L21 Ni2NbAl by PBE+D3 → cell volume per atom 13 Å³/atom
L21 Pd2HfIn by revPBE+D3 → formation energy per atom -0.7 eV per atom
demicheleite-(Br) (BiSBr) (Pnma) by r2SCAN-L → a-axis length 8.332 Å, lattice parameter b 4.083 Å, c 10.105 Å; vs expt.: a = 8.155, b = 4.064, c = 9.86 Å (powder X-ray diffraction, on the paper's own axes)
α-GeSe by MACE-MPA-0 (a learned potential that was trained on PBE), at its own relaxed structure and not DFT's → formation energy per atom -0.2 eV per atom; vs expt.: formation enthalpy = -50.3 kJ/mol, or -0.261 eV/atom (298.15 K, fluorine combustion calorimetry)